Ba2TiSnO6 in Amm2 by LAK => calculated E_g (direct) 3.629 eV
trigonal W₄SeTe₇ in No. 156 by rev-vdW-DF2 => calculated E_g (direct) 0.665 eV
CoCO3 in R-3c by PBE+U => calculated E_g (direct) 3.317 eV
monoclinic titanium tin oxide (Ti₂SnO₆) in No. 5 by GW (G0W0 from PBE) => calculated E_g (direct) 5.717 eV
tetragonal calcium tin zirconium oxide (CaSnZr₂O₆) in No. 123 by HSE06@PBE => calculated E_g (direct) 3.929 eV
CdCl2-type cadmium(II) bromide by DFT-LDA => calculated E_g (direct) 2.595 eV [experiment: band gap = 4.5 eV]
alpha-lithium metaaluminate, +2.4% equibiaxial strain in (0001) by HSE06 hybrid DFT => calculated E_g (direct) 7.745 eV
hexagonal boron nitride in No. 187, P = 8 GPa by HSE06@PBE => calculated E_g (direct) 5.628 eV [experiment: BN (hexagonal (layered), P63/mmc): smallest direct gap = 6.42 eV (film, 300 K, photocurrent excitation spectroscopy)]
rhombohedral lead tin titanium oxide (Pb₂SnTiO₆) in No. 160, +2% biaxial strain in (0001), no Poisson relaxation by HSE06 hybrid DFT => calculated E_g (direct) 3.822 eV
trigonal titania in No. 152, +1% uniaxial deformation along [0001] by rSCAN => calculated E_g (direct) 3.819 eV [experiment: unstrained TiO2 (anatase, I41/amd): smallest direct gap = 3.98 eV (experiment quoted from earlier work)]
tetragonal hafnium tin oxide (HfSnO₄) in No. 115, P = 3 GPa by GW (G0W0 from LDA) => calculated E_g (direct) 3.379 eV
Sb3GaSe4Te2, sheet, +6% biaxial strain in its plane by GLLB-SC => calculated E_g (direct) 1.090 eV
monoclinic Zr₂As₃PS₁₂ in No. 6 by DFT (PBE) => calculated E_g (direct) 1.138 eV
wurtzite aluminium phosphide in No. 186, +2% equibiaxial strain in (0001) by r2SCAN meta-GGA => calculated E_g (direct) 2.495 eV [experiment: unstrained AlP (cubic, F-43m): smallest direct gap = 3.6 eV (4.2 K, at Γ point)]
zinc-blende gallium(III) phosphide, -2% equibiaxial strain in (110) by PBEsol0 => calculated E_g (direct) 3.448 eV [experiment: unstrained GaP (zincblende, F-43m): smallest direct gap = 2.78 eV (300 K)]
HfMoO5 in I4mm by r2SCAN meta-GGA => calculated E_g (direct) 1.302 eV